Computed values

## trigonal magnesium niobate (P3, No. 143)
r²SCAN+U results
average volume per atom: 11 Å³ per atom
measured: MgNb2O6 (Pbcn): volume = 11.31 Å³/atom (diffraction)